1. Mg3AlB8 in P6/mmm, hexagonal: r2SCAN meta-GGA (remark: without LO-TO splitting) ω_max(Γ) 881 cm-1
2. MgBiO3 in R-3, rhombohedral, +2% (10-10) biaxial strain, out-of-plane dimension fixed: r2SCAN meta-GGA strain energy 9.799 meV/atom, half-trace of the in-plane stress tensor (compression negative) 5.565 GPa
3. Ni6InSb in P-6m2, hexagonal: DFT (PBEsol) density of electronic states g(E) within roughly 0.4 eV on either side of the Fermi level 0.889 states/eV per atom, G_Hill 72.48 GPa, isotropic Young's modulus in the Voigt–Reuss–Hill (VRH) scheme 192.6 GPa, maximum zone-centre phonon frequency ω_max of the modelled cell 272.1 cm-1, ΔE_mix vs. P63/mmc Ni3In and P63/mmc Ni3Sb -24.04 meV/atom, isotropic Poisson ratio (VRH) 0.329
4. Ti2SiGeO8 in I-4m2, tetragonal: r2SCAN+D3(BJ)-ATM (remark: without LO-TO splitting) ω_max(Γ) 987 cm-1
5. Li3TaO4 in C2/m, monoclinic, (001)-plane biaxial strain: -2%: PET-MAD-S 1.6 (machine-learned potential) volume 9.0 Å^3/atom [experimental value: unstrained Li3TaO4 (C2/c): volume 9.39 Å³/atom (diffraction)]
6. SrPbF6 in R-3, rhombohedral: DFT (PBEsol) effective mass of electrons 0.66 m_e
7. Cu3Si in P4/mmm, on the lattice of Ru3Si: DFT (PBEsol) basal-plane ρλ 7.818 10⁻¹⁶ Ω m², out-of-plane (c-axis) ρλ product 10.42 10⁻¹⁶ Ω m²
8. AgCuAl2 in P63mc, hexagonal: TM volume 15.1 Å^3/atom
9. full-Heusler Co2FeSi, -2.4% [001] uniaxial strain: DFT (PBEsol) density of electronic states g(E) within roughly 0.2 eV on either side of the Fermi level 1.172 states/eV per atom, mean magnitude of the group velocity on the Fermi surface 2.172 10⁵ m/s, spin polarization around the Fermi energy -67.90 %, highest spin moment of any atom 2.701 μ_B, strain energy 3.116 meV/atom, stress along the uniaxial loading direction (positive for tension) -3.338 GPa [experimental value: unstrained Co2FeSi (L2_1 full Heusler, Fm-3m): ordered moment 2.6 μB (for Fe, 300 K, XMCD at L2)]
10. BaSrCaAs2 in Cmc21, orthorhombic: DFT (PBEsol) calculated direct band gap 1.091 eV
11. YSc3Ga2N6 in P2/m, monoclinic: DFT (PBEsol) calculated band gap 0.46 eV
12. CaFeCoSi2 in I-4m2, tetragonal: rVV10 volume 15.3 Å^3/atom
13. SnSi3 in Cmcm: AM05 density of electronic states g(E) within roughly 0.2 eV on either side of the Fermi level 0.179 states/eV per atom
14. Ga3AlP4 in Pmm2, orthorhombic, lattice parameters set to Ga3AlAs4 values: r2SCAN meta-GGA average nearest-neighbor distance 2.453 Å, mean distance between the phosphorus site and the 4 closest atoms 2.455 Å
15. HfTi3Si2C6 in P3m1, +0.75% biaxial strain in the (0001) plane: r2SCAN meta-GGA strain energy 1.487 meV/atom, half-trace of the in-plane stress tensor (compression negative) 2.493 GPa
16. NaLiS in P4/nmm, tetragonal: r2SCAN meta-GGA volume 17.3 Å^3/atom